First-principles data

Calculations on Al4 B1 Ga1 P6 (P3m1) with GFN1-xTB (tight binding) yield a bulk modulus of 79 GPa.

Calculations on S3 Se1 Y4 (Cmmm) with PET-OMAD-S (machine-learned potential) yield a bulk modulus of 95 GPa.

With rev-vdW-DF2, we obtain for Sn2 Te6 Zr1 (P3̄m1) a bulk modulus of 24 GPa.

Calculations on TiCoGe (Pnma) with PET-OMat-S (machine-learned potential) yield a bulk modulus of 156 GPa.

Calculations on Ni1 Sn8 (P6̄2m) with PET-OMat-S (machine-learned potential) yield a bulk modulus of 41 GPa.

Calculations on Ag2 Sm1 Zn1 (R3̄m) with MACE-MPA-0 (machine-learned potential) (remark: doubtful: it relaxed to a cell whose proportions differ from the given one's by over 8%) yield a bulk modulus of 68 GPa.

Calculations on tetradymite-type Bi₂SeTe₂ with r2SCAN+rVV10 yield a bulk modulus of 31 GPa. Experiment gives Bi2SeTe2 (alloy, R-3m) a bulk modulus of 38.3 GPa (synchrotron powder diffraction).

Calculations on Cl2 H5 N1 (Imm2) with vdW-DF2 yield a bulk modulus of 16 GPa.

With MACE-MPA-0 (machine-learned potential), we obtain for Co2PtNi9 (P4/mmm) a bulk modulus of 222 GPa.

With PET-OMat-S (machine-learned potential), we obtain for ScAl3N4 (R3m) a bulk modulus of 170 GPa.

Calculations on Ba3 Nb2 O9 Ti1 (P3̄m1) with DFT (PBEsol) yield a bulk modulus of 181 GPa.

With PET-OMat-S+D3(BJ) (machine-learned potential), we obtain for Cd1 S7 Zn6 (R3m) a bulk modulus of 72 GPa.

Calculations on Al4 B3 Ga1 Sb8 (Cm) with SevenNet-0 (machine-learned potential) yield a bulk modulus of 57 GPa.

Calculations on As1 La4 Te7 (P4̄m2) with DFT (PBEsol) yield a bulk modulus of 62 GPa.

Calculations on Cs4MgCdPb2 (C2/m) with r2SCAN meta-GGA yield a bulk modulus of 11 GPa.

Calculations on Co1 Mn1 Pt6 (P4mm) with MACE-MPA-0 (machine-learned potential) yield a bulk modulus of 238 GPa.